Computed values

formula & space group & system & experiment & theory & remark & highest phonon wavenumber at q = 0 (without LO–TO splitting) [1/cm] \\
\hline
CoLiCs2I6 & P-3m1, No. 164 & - & - & PET-OMat-S (machine-learned potential) & without LO-TO splitting & 237 \\
TiKTe2 & R3m, No. 160 & - & - & PET-OMat-S (machine-learned potential) & without LO-TO splitting & 229 \\
MgSc2S4 & Fd-3m & -1.5% uniaxial strain along [001] & - & DFT-PBEsol & without LO-TO splitting & 365 \\
rhombohedral sulfur & - & 1.5 GPa & S (R-3) at ambient pressure: highest zone-centre phonon = 471 cm⁻¹ (183 K, Raman) & PET-OMAD-S+D3(BJ) (machine-learned potential) & without LO-TO splitting & 443 \\
Nb5Ti2 & C2/m, No. 12 & - & - & DFT-PBEsol & without LO-TO splitting & 208 \\
Cd2Pb2SSe3 & R3m, No. 160 & - & - & MACE-MPA-0 (machine-learned potential) & without LO-TO splitting & 200 \\
WNb2ZrC4 & C2/m, No. 12 & - & - & SevenNet-l3i5 (machine-learned potential) & without LO-TO splitting & 664 \\
β-InSe & P63/mmc & - & highest zone-centre phonon = 227 cm⁻¹ (micro-Raman at room temperature) & DFT (LDA) & without LO-TO splitting & 231 \\
ZrMo4N4 & I4/m, No. 87 & - & - & DFT-PBEsol & without LO-TO splitting & 593 \\
Sr6CSeCl6 & P4/mmm, No. 123 & - & - & SevenNet-0 (machine-learned potential) & without LO-TO splitting & 428 \\
SnIn2Au5 & I4/mmm, No. 139 & - & - & PET-OMat-S (machine-learned potential) & without LO-TO splitting & 187 \\
AgAu4SbSn2 & Pmm2 & - & - & PET-MAD-S 1.6 (machine-learned potential) & doubtful: it relaxed to a cell whose proportions differ from the given one's by over 8%; without LO-TO splitting & 145 \\
Pb5S2SeTe2 & R-3m, No. 166 & - & - & PET-MAD-S 1.6 (machine-learned potential) & without LO-TO splitting & 217 \\
Cu2AgCo2 & I4mm, No. 107 & - & - & PET-OMat-S (machine-learned potential) & without LO-TO splitting & 256 \\
Al4Fe5Si & P4/mmm, No. 123 & - & - & PET-OMat-S (machine-learned potential) & without LO-TO splitting & 363 \\
Ti5Pb3 & Cmmm & - & - & PET-OMat-S (machine-learned potential) & without LO-TO splitting & 231 \\